Computed values

Compound & Space group & measured & Functional & V/N [A^3/atom] \\
\hline
Na4OBrI & I4mm & - & PBEsol & 23.0 \\
intermetallic TaRu & Cmmm & TaRu (P4/mmm): volume = 15.96 Å³/atom (diffraction) & r2SCAN-L & 15.9 \\